Computed values

Cu2Nb2SeS5 (Cm, monoclinic) by SevenNet-0 (machine-learned potential) => cell volume per atom 17.1 A^3/atom
TiTaO4 (titanium tantalum oxide) (I-4m2, tetragonal) by MACE-MPA-0 (machine-learned potential) => cell volume per atom 12.5 A^3/atom
ZrTiTa12W2 intermetallic (Fm-3, cubic), +1% uniaxial strain along [110] by EAM (force field) => cell volume per atom 18.7 A^3/atom
CaIr5 (P6/mmm) by BEEF-vdW => cell volume per atom 17.9 A^3/atom
AgCu4NiSn2 intermetallic (Pm, monoclinic) by r²SCAN => cell volume per atom 14.6 A^3/atom
Sr2Ti2SnO8 (C2/m) by LC-ωPBE => cell volume per atom 13.8 A^3/atom
Al6C3N2 (R-3m, rhombohedral) by r²SCAN => cell volume per atom 11.2 A^3/atom [experimental value: volume 11.08 Å³/atom (diffraction)]
Y4Al5Zn intermetallic (Amm2, orthorhombic), +0.5% uniaxial strain along [100] by PBEsol => cell volume per atom 21.6 A^3/atom